Computed values

Crystal; Symmetry; Case; Theory; Remark; Result; experimental value
Cd3Mg3O8Zn2; C2/m; Ga dopant on a Zn site, 1 out of 4; HSE06; -; "computed widest DOS gap near the Fermi level EF 2.299 eV; computed electronic gap between occupied and empty levels 0.000 eV"; -
tin(IV) sulfide; I-42d; Bi dopant on a Sn site, 1 out of 10; DD-r²SCANH; doubtful; computed widest DOS gap near the Fermi level EF 1.552 eV; undoped SnS2 (P-3m1): band gap 2.14 eV (300 K, optical absorption)
MgSe3Zn2; I-4m2; neutral Cu in an interstitial position, cell size N_atoms = 30; HSE06; -; "computed widest DOS gap near the Fermi level EF 2.324 eV; computed electronic gap between occupied and empty levels 0.000 eV"; -
KAsS3; P1; -; LDA; -; "computed widest DOS gap near the Fermi level EF 1.864 eV; computed electronic gap between occupied and empty levels 1.864 eV"; -
rhombohedral graphite (C); R-3m; Cl substituting for C, 3.12% Cl; LDA; doubtful; computed widest DOS gap near the Fermi level EF 0.333 eV; undoped C (diamond, Fd-3m): band gap 5.47 eV (300 K)
wolframite nickel(II) tungstate; -; Cu dopant on a Ni site, 1 out of 4; HSE06; doubtful; "computed widest DOS gap near the Fermi level EF 2.377 eV; computed electronic gap between occupied and empty levels 2.377 eV; total magnetic moment per cell 5 μ_B; maximum spin magnetic moment on a single atom 1.708 μ_B"; undoped NiWO4 (monoclinic wolframite, P2/c): band gap 3.0 eV (powder, 300 K, optical absorption)
ordered CaBr1.5Cl0.5; Pm; Bi dopant on a Ca site (next to 5 Br and 1 Cl), 1 out of 8; HSE06@PBE; -; "computed widest DOS gap near the Fermi level EF 2.458 eV; computed electronic gap between occupied and empty levels 1.677 eV; total magnetic moment per cell 1 μ_B; maximum spin magnetic moment on a single atom 0.315 μ_B"; -
Hg3STe2; C2; Sb dopant on a Te site, 1 out of 8; mBEEF; -; "computed widest DOS gap near the Fermi level EF 0.727 eV; computed electronic gap between occupied and empty levels 0.000 eV"; -
ordered AlAs0.25Sb0.75; P3m1; neutral antisite Al on the As sublattice, cell size N_atoms = 72; B3LYP; -; "computed widest DOS gap near the Fermi level EF 0.403 eV; total magnetic moment per cell 2 μ_B; maximum spin magnetic moment on a single atom 0.158 μ_B"; -
K2MgSnTe4; I-42m; neutral K vacancy, cell size N_atoms = 32; HSEsol; -; "computed widest DOS gap near the Fermi level EF 1.427 eV; maximum spin magnetic moment on a single atom 0.055 μ_B"; -
KNa4I5; Immm; -; HSE06; -; "computed widest DOS gap near the Fermi level EF 4.578 eV; computed electronic gap between occupied and empty levels 4.578 eV"; -
CuRb2Se4Ta; P-1; -; HSE06; -; "computed widest DOS gap near the Fermi level EF 2.938 eV; computed electronic gap between occupied and empty levels 2.938 eV"; -
calcium tungsten oxide; C2/c; Lu dopant on a Ca site, 1 out of 4; HSE06; -; "computed widest DOS gap near the Fermi level EF 3.878 eV; computed electronic gap between occupied and empty levels 1.067 eV; total magnetic moment per cell 1 μ_B"; -
3R-gallium(II) selenide; -; -; TASK; -; "computed widest DOS gap near the Fermi level EF 2.175 eV; computed electronic gap between occupied and empty levels 2.175 eV"; band gap 2.0 eV
CFLaN2; Cmcm; P dopant on a N site, 1 out of 20; r2SCAN; doubtful: the cell isn't fully relaxed; "computed widest DOS gap near the Fermi level EF 2.675 eV; computed electronic gap between occupied and empty levels 2.675 eV"; -
CaCrH6Na; F-43m; neutral Cr vacancy, cell size N_atoms = 36; r2SCAN; -; "computed widest DOS gap near the Fermi level EF 2.135 eV; computed electronic gap between occupied and empty levels 0.000 eV"; -
MgS7TeZn7; P1; Bi dopant on a Zn site (site 3 of 7), 1 out of 14; LDA; -; "computed widest DOS gap near the Fermi level EF 1.032 eV; computed electronic gap between occupied and empty levels 0.000 eV"; -
AlInMg3O6; R3m; neutral O vacancy (site 6 of 6), cell size N_atoms = 33; HSE12s; -; "computed widest DOS gap near the Fermi level EF 2.423 eV; computed electronic gap between occupied and empty levels 2.423 eV"; -
S4TeZr; -; neutral antisite Zr on the Te sublattice in a sheet, cell size N_atoms = 36; r2SCAN; -; "computed widest DOS gap near the Fermi level EF 1.616 eV; computed electronic gap between occupied and empty levels 1.616 eV"; -
BeI4Zn; C2; Te dopant on an I site, 1 out of 24; HSE06+D3; -; "computed widest DOS gap near the Fermi level EF 2.055 eV; computed electronic gap between occupied and empty levels 1.833 eV; total magnetic moment per cell 1 μ_B; maximum spin magnetic moment on a single atom 0.590 μ_B"; -
SSeSn; P63mc; -; LDA; -; "computed widest DOS gap near the Fermi level EF 0.344 eV; computed electronic gap between occupied and empty levels 0.344 eV"; SSeSn (alloy, P-3m1): band gap 1.59 eV (nanostructure, diffuse reflectance)
Al5N6Sc; P31m; -; SCAN; -; "computed widest DOS gap near the Fermi level EF 4.385 eV; computed electronic gap between occupied and empty levels 4.385 eV"; -
Cd4Hg3Te7; C2; S dopant on a Te site (site 5 of 7), 1 out of 14; M05-2X; -; "computed widest DOS gap near the Fermi level EF 2.866 eV; computed electronic gap between occupied and empty levels 2.866 eV"; -
Cu2ZnSiS4; Pmn21; Br substituting for S (site 1 of 3), 1 in 16; HSE06; -; "computed widest DOS gap near the Fermi level EF 1.218 eV; computed electronic gap between occupied and empty levels 1.218 eV; total magnetic moment per cell 1 μ_B; maximum spin magnetic moment on a single atom 0.274 μ_B"; undoped Cu2ZnSiS4 (wurtz-stannite, Pmn21): band gap 3.1 eV (indirect, E parallel to c, extrapolated to 0 K)
GeSb4SnTe8; -; As dopant on a Te site (site 1 of 4) in a sheet, 1 out of 16; r2SCAN; -; "computed widest DOS gap near the Fermi level EF 0.571 eV; computed electronic gap between occupied and empty levels 0.000 eV"; -
scheelite-type strontium molybdate; -; Ca dopant on a Sr site, 1 out of 8; DD-r²SCANH; -; "computed widest DOS gap near the Fermi level EF 6.583 eV; computed electronic gap between occupied and empty levels 6.583 eV"; -
double perovskite calcium orthotellurate; -; H dopant on an O site (site 2 of 3), 1 out of 24; DD-r²SCANH; -; "computed widest DOS gap near the Fermi level EF 2.732 eV; computed electronic gap between occupied and empty levels 2.700 eV; total magnetic moment per cell 1 μ_B; maximum spin magnetic moment on a single atom 0.145 μ_B"; -
BaO8Si2U; Cmcm; neutral H in an interstitial position, cell size N_atoms = 24; HSE06; -; "computed widest DOS gap near the Fermi level EF 3.600 eV; computed electronic gap between occupied and empty levels 3.600 eV; total magnetic moment per cell 1 μ_B"; -
CdZnO2; R3m; -; CAM-B3LYP; -; "computed widest DOS gap near the Fermi level EF 4.206 eV; computed electronic gap between occupied and empty levels 4.206 eV"; -
ordered CdS0.6Se0.4; C2; neutral antisite Se on the S sublattice (site 2 of 2), cell size N_atoms = 30; r2SCAN; -; "computed widest DOS gap near the Fermi level EF 1.300 eV; computed electronic gap between occupied and empty levels 1.300 eV"; -
chalcopyrite ZnSnP2; I-42d; Mg substituting for Sn, 1 in 10; HSE06; -; "computed widest DOS gap near the Fermi level EF 1.637 eV; computed electronic gap between occupied and empty levels 0.000 eV"; undoped ZnSnP2 (chalcopyrite, I-42d): band gap 1.45 eV
Bi3Mg4Rb; P4/mmm; Cs dopant on a Rb site, 1 out of 4; r2SCAN; -; "computed widest DOS gap near the Fermi level EF 0.905 eV; computed electronic gap between occupied and empty levels 0.905 eV"; -